Computed values

| Compound | Space group | Case | Functional | Calculated direct band gap [eV] | experiment |
|---|---|---|---|---|---|
| strontium titanate | P4mm | at 5 GPa | GW (G₀W₀@LDA) | 3.821 | SrTiO3 (cubic perovskite, Pm-3m) at ambient pressure: smallest direct gap 3.77 eV (single crystal, 300 K, spectroscopic ellipsometry) |